[revTPSS] cubic perovskite PbZrO3, started as Pmmm: average volume per atom = 14.5 Å³/atom [measured: PbZrO3 (Pbam): volume = 14.27 Å³/atom (100 K, diffraction)]
[revPBE] CdHgZnSe3 in Imm2: average volume per atom = 29.2 Å³/atom
[MACE-MPA-0 (machine-learned potential)] Sr2HfZrO6 in I4/m, +1.6% biaxial strain in the (001) plane: average volume per atom = 14.5 Å³/atom
[MACE-MPA-0 (machine-learned potential)] rock-salt PbSe in Fm-3m: average volume per atom = 30.2 Å³/atom [measured: volume = 28.67 Å³/atom (298 K, diffraction)]
[PET-OMAD-S (machine-learned potential)] cubic SrTiO3 in Pm-3m, -2% biaxial strain in the (111) plane: average volume per atom = 11.5 Å³/atom [measured: unstrained SrTiO3 (Pm-3m): volume = 11.91 Å³/atom (diffraction)]
[DFT-PBEsol] CoAuB2 in Amm2: average volume per atom = 9.8 Å³/atom
[DFT-PBEsol] Ni4HfZrSi4 in Cmmm, +1% uniaxial strain along [010]: average volume per atom = 13.4 Å³/atom
[PBE+U] Eu2Cu5Si8 in P-3m1: average volume per atom = 17.1 Å³/atom